full-Heusler Co₂FeSi, -3.6% axial strain in the [001] direction / r²SCAN / volumetric mass density 7.727 g cm⁻³ / mean nearest-neighbour distance 2.416 angstrom / minimum first-shell coordination distance d_min of Si 2.416 angstrom / distance from silicon to the furthest atom in its first coordination sphere 2.416 angstrom / avg. transverse strain εT 1.224 %
ordered PdSi₀.₇₅Ge₀.₂₅ (Pm) / r²SCAN (remark: without LO-TO splitting) / ω_max(Γ) 366 1/cm
Cd₄ZnSeTe₄ (I4̄m2), (001) biaxial strain, ε = -2.25% / Stillinger-Weber (force field) (remark: without LO-TO splitting) / ω_max(Γ) 266 1/cm
RbAcTe₂ (P6₃/mmc) / PBEsol / lowest Γ-point phonon frequency excluding acoustic modes (imaginary reported as negative) 23.00 1/cm / direction-averaged optical dielectric constant 5.859 / mean long-wavelength refractive index 2.421 / optical birefringence (extraordinary minus ordinary) -0.297
LaAuSb₂ (P4/nmm) / AM05 / theoretical electronic band gap 0.00 eV [lab value: band gap = 0 eV (a metal, no gap)]
TiNi₅P (P4/mmm) / HSE06 / stiffness matrix element C33 303.4 GPa / stiffness matrix element C44 77.45 GPa / Hill-averaged Poisson ratio 0.346 / polycrystalline P-wave velocity 6.273 km s⁻¹ / S-wave velocity of the polycrystalline material 3.044 km s⁻¹ / elastic Debye temperature θD 451.6 K
SrPdO₃ (P6₃mc) / HSE06 / volume per atom 14.0 Å3/atom
K4Na2PAs (P-6m2) / HSE06 / volumetric mass density 2.027 g cm⁻³ / mean nearest-neighbour distance 3.240 angstrom / lattice parameter a 5.278 angstrom / lattice parameter c 10.47 angstrom / average As-site bond length (3 nearest neighbors) 3.047 angstrom
AuAlSeTe (I2₁2₁2₁) / SOGGA (remark: doubtful: it includes the strain energy of another functional's geometry) / ΔHf -0.24 eV/atom
Sc2InAl3N6 (P-3m1) / PBEsol / ε(0) 29.7
CsAsS₂ (Cm) / PBEsol / average As-site bond length (6 nearest neighbors) 2.606 angstrom
ZnHfN2 (R-3m) / PBE0-1/3 / theoretical smallest valence-to-conduction band gap at the same k-point 4.608 eV
NaLuO₂ (P6₃/mmc), external pressure of 6 GPa / r²SCAN / lowest Γ-point phonon frequency excluding acoustic modes (imaginary reported as negative) 41.82 1/cm / direction-averaged optical dielectric constant 3.459 / mean long-wavelength refractive index 1.860 / optical birefringence (extraordinary minus ordinary) -0.236
ZrRuRh2B (P4/mmm) / MACE-MPA-0 (machine-learned potential) / volume per atom 14.1 Å3/atom
AlCo₃Pt₂ (P2/m), constrained to the FeCo₃Pt₂ lattice / TASK / total magnetic moment per atom 0.94 μB per atom
Cu₂InGaTe₄ (I4̄) / PBEsol / lowest Γ-point phonon frequency excluding acoustic modes (imaginary reported as negative) 30.74 1/cm